CuRuCoNi in F4̄3m by PET-OMat-S (machine-learned potential) => volume 12.0 Å^3/atom
Ge in P43212 by CHGNet 0.3.0 (machine-learned potential) (remark: doubtful: it relaxed to a cell whose proportions differ from the given one's by over 8%) => compression modulus 44 GPa [expt.: bulk modulus 76 GPa (Ge-III, st12, pressure derivative fixed at 5, compression)]
MnNbS₄ in Amm2, under biaxial strain of +2.4% in the (100) plane by rev-vdW-DF2 (remark: doubtful) => density of states within about 0.4 eV of the Fermi energy 0.476 states/eV per atom, elastic strain energy 9.955 meV atom⁻¹
La₄CuCrO₈ in P4/mmm by r2SCAN => maximum spin magnetic moment on a single atom 3.460 Bohr magnetons
CdSb in Pbca, +1.5% biaxial strain in the (001) plane by MACE-MPA-0+D3(BJ) (machine-learned potential) => elastic strain energy 3.036 meV atom⁻¹, direction-averaged in-plane stress σ_ip (positive for tension) 1.106 GPa
LuYAl₂O₆ in P4/mmm by PBEsol => volume 9.9 Å^3/atom
hexagonal La₂O₃, under biaxial strain of -4.5% in the (112̄0) plane by PBEsol => electron effective mass 1.11 mₑ
Na₂Nb₂O₃Se₃ in R3 by PBE => E_f -1.42 eV atom⁻¹
ZrMo₂N₃ in Immm by PET-OMat-S (machine-learned potential) => lowest optical phonon frequency at Γ (imaginary shown as negative) -195.8 cm-1
NbWC₂ in Pmmm, at 3 gigapascals by r2SCAN => volume 11.9 Å^3/atom
Ru₂CoAl₃ in Pmmm by r2SCAN (remark: doubtful) => density of states within about 0.4 eV of the Fermi energy 0.583 states/eV per atom
Ca₃SnS in Pm3̄m by AM05 => calculated bandgap energy 0.00 eV
BaMg2P2 in P-3m1, +2.25% biaxial strain in the (0001) plane, other dimensions held by r2SCAN => harmonic mean of the directional hole effective masses 0.370 mₑ
Li₂BiNbO₆ in R3̄ by PBEsol => harmonic mean of the directional hole effective masses 2.051 mₑ, isotropic shear modulus μ (Hill approximation) 77.20 GPa, isotropic Young's modulus in the Voigt–Reuss–Hill (VRH) scheme 192.7 GPa, single-crystal elastic constant C11 227.9 GPa, single-crystal elastic constant C12 56.41 GPa
Ruddlesden-Popper Ba₂SnO₄, under biaxial strain of +1.5% in the (110) plane by rigid-ion Morse (force field) => volume 16.7 Å^3/atom [expt.: unstrained Ba2SnO4 (I4/mmm): volume 16.17 Å³/atom (diffraction)]
TiMoN₂ in P3̄m1, uniaxial [11̄00] strain of +3% by PW91 => calculated bandgap energy 0.00 eV